Calculations on AgCuCl$_2$ (P3m1, no. 156) (biaxial ε$_∥$ = +1.2%, (0001) plane) with DFT (PBE) yield a strain perpendicular to the (0001) plane of -1.159 %.

With DFT (LDA), we obtain for rutile-type ZrO$_2$ (remark: doubtful: it includes the strain energy of another functional's geometry) an energy relative to the Pca21 phase of 88.94 meV/atom.

Calculations on SnGe$_2$SiO$_8$ (Pmmm, no. 47) (under uniaxial strain of -1% in the [010] direction) with DFT (PBE) yield a hole effective mass m$_h$* harmonically averaged over directions of 1.552 m_0, an elastic strain energy of 1.331 meV/atom and a uniaxial tensile stress (negative in compression) of -3.860 GPa.

Calculations on Ga$_2$S$_2$Te (I4$_1$md, no. 109) (biaxial ε$_∥$ = -3.6%, (001) plane) with PBE0@PBE yield a calculated band gap of 3.38 eV.

With DFT (PBE), we obtain for TaNbRu5Pt (Pmm2) (-3% biaxial strain in the (001) plane) an a-axis length of 3.788 Å, a cell parameter along the b axis of 3.796 Å, a cell length c of 8.069 Å, a ρ of 13.95 g/cm^3, an average nearest-neighbour interatomic distance of 2.681 Å and a d$_{min}$(Ru–first shell) of 2.681 Å.

With PBE+D3(BJ), we obtain for HfZrSi$_2$O$_8$ (Amm2, no. 38) (pressure: 6 GPa) a calculated lowest direct band-gap energy E$_{dir}$ of 2.747 eV.

Calculations on MnAs (P6$_3$/mmc, no. 194) (starting from the wurtzite structure) with DFT (PBEsol) (remark: not the ground state) yield a cell volume per atom of 18.9 Å^3/atom. In the lab, MnAs (Pnma) shows a volume of 16.73 Å³/atom (diffraction).

Calculations on GaAl$_3$N$_4$ (P$\bar{4}$3m, no. 215) with MS2 yield a calculated lowest direct band-gap energy E$_{dir}$ of 3.733 eV. Experiment gives Al0.75Ga0.25N (alloy, wurtzite, P63mc) a band gap of 5.25 eV (film, 300 K, deep-UV photoluminescence).

Calculations on hcp Pt with EAM (force field) yield a cell volume per atom of 15.2 Å^3/atom. Experimentally, Pt (Fm-3m) has a volume of 15.09 Å³/atom (diffraction).

Calculations on CdTiN$_2$ (R$\bar{3}$m, no. 166) (biaxial ε$_∥$ = +1.6%, (0001) plane) with DFT (PBEsol) yield an elastic strain energy of 7.150 meV/atom and an average of the two in-plane principal stresses (tension taken as positive) of 6.386 GPa.

With DFT (PBE), we obtain for pyrochlore Lu2Zr2O7 (Fd-3m) a Voigt–Reuss–Hill shear modulus of 88.57 GPa, a Young's modulus (Voigt–Reuss–Hill average) of 225.9 GPa, a C$_{11}$ of 308.1 GPa, a C$_{12}$ of 97.10 GPa and a C$_{44}$ of 78.78 GPa.

Calculations on Y$_3$Ni$_{13}$B$_2$ (P6/mmm, no. 191) with DFT (r2SCAN) yield a DOS within ~0.4 eV of E$_F$ of 0.670 states/eV per atom, a spin polarization near the Fermi level of -27.37 % and a largest single-site spin moment (m$_{max}$) of 0.393 μB.